Calculated properties

crystal & space group & system & method & remark & result & experiment \\
\hline
CoAgSn2 & P-3m1 & - & PET-OMat-S (machine-learned potential) & - & lowest zone-centre optic mode frequency (negative when imaginary) 95.23 cm^-1 & - \\
YAuOS & Cmme & - & evGW@r2SCAN & - & calculated Eg (direct) 0.985 eV & - \\
lead zirconate & Amm2 & - & GW (G0W0@HSE06) & - & calculated Eg (direct) 4.303 eV & - \\
PtBiS & P213 & - & PET-MAD-S 1.6 (machine-learned potential) & - & polycrystalline longitudinal sound velocity 3.513 km/s; isotropic aggregate VS 1.713 km/s; elastic Debye temperature θD 206.2 K & - \\
In4Ge4Te3S & Pm & - & r2SCAN+D3(BJ) & - & mean atomic volume 30 Å³ per atom & - \\
RuIrCo & P3m1 & - & LAK & doubtful & mean atomic volume 14 Å³ per atom & - \\
Pb2MoO4 & I4/mmm & - & DFT-LDA & doubtful: it includes the strain energy of another functional's geometry & enthalpy of formation -1.7 eV/atom & - \\
Pb2Zn2STe3 & R3m & - & HSE & doubtful: it includes the strain energy of another functional's geometry & enthalpy of formation -0.4 eV/atom & - \\
Pb2STe & Cmmm & - & GGA-PBEsol & doubtful: it relaxed to a cell whose proportions differ from the given one's by over 8% & relative energy E_rel (reference: I41/amd ordering) -28.43 meV/atom & - \\
Co2NiCu & P21/m & - & HSE12s & - & calculated bandgap 0.0 eV & - \\
La5PAs4 & Immm & - & HSE & doubtful: the gap is so narrow that the bands may be crossed or inverted & calculated Eg (direct) 0.463 eV & - \\
UCd2O5 & C2/c & +2% biaxial strain parallel to (001) & GGA-PBEsol & - & mean atomic volume 15 Å³ per atom & - \\
TiSnSSe3 & Cm & - & r2SCAN+rVV10 & - & enthalpy of formation -0.9 eV/atom & - \\
Co3In2B2 & Cmmm & - & r²SCAN & - & DOS within ~0.2 eV of EF 0.305 states/eV per atom; near-EF spin polarization -16.27 %; maximum atom-resolved spin moment 1.207 μ_B & - \\
NiAg2CuIn2 & P3m1 & -4.5% biaxial (0001) strain at constant perpendicular cell length & r²SCAN & - & mean NN distance 2.634 angstrom; shortest center-to-vertex distance in the Ag coordination polyhedron 2.651 angstrom; first-shell Ag bond distance (max.) 3.206 angstrom & - \\
Ag3CuS2 & I41/a & -0.8% biaxial strain parallel to (001) & GGA-PBEsol & - & mean atomic volume 18 Å³ per atom & unstrained Ag3CuS2 (I41/amd): volume 18.41 Å³/atom (diffraction) \\